1. CsMgAgS2 [Cmme]: WC calculated E_g 2.3 eV
2. ZrSnPt3Se10 [P3m1], at 6 GPa: rVV10 (remark: without LO-TO splitting) highest-frequency Γ mode without LO–TO splitting 254 cm⁻¹
3. KPF6 [R-3]: SevenNet-0 (machine-learned potential) volume per atom 14 Å^3/atom [observed: KPF6 (Pa-3): volume = 14.32 Å³/atom (diffraction)]
4. Al5Sb3Se3 [Pmm2], on the lattice of Al5As3Se3: HSEsol calculated E_g (direct) 0.790 eV
5. InAl2P2Sb [I-4m2]: DFT-LDA v_t (polycrystal) 3.059 km/s, θ_D from elastic constants 350.6 K
6. Mg4Te5O3 [R3]: HSE06 hybrid DFT (remark: doubtful: it includes the strain energy of another functional's geometry) mixing energy relative to MgO2 and MgTe2 in the Pa-3 structure 123.1 meV atom⁻¹
7. SrTe2 [I4/mcm]: DFT (PBEsol) compression modulus 37 GPa
8. ordered In0.25Ga0.75P0.5As0.5 [P3m1]: HISS calculated E_g 1.2 eV
9. TiPdAl [P63/mmc], +1% biaxial strain in the (0001) plane: WC electronic density of states near the Fermi level (within about 0.2 eV) 0.715 states/eV per atom
10. InGa2P2As [I-4m2]: GFN1-xTB (tight binding) volume per atom 24 Å^3/atom
11. delafossite AgAlO2 [R-3m]: mBJ calculated E_g 2.3 eV [observed: band gap = 3.2 eV (3-layer polytype, powder, diffuse reflectance)]
12. ZnPbP2 [I-42d], +1% biaxial strain in the (001) plane: PET-OMat-S+D3(BJ) (machine-learned potential) (remark: without LO-TO splitting) highest-frequency Γ mode without LO–TO splitting 338 cm⁻¹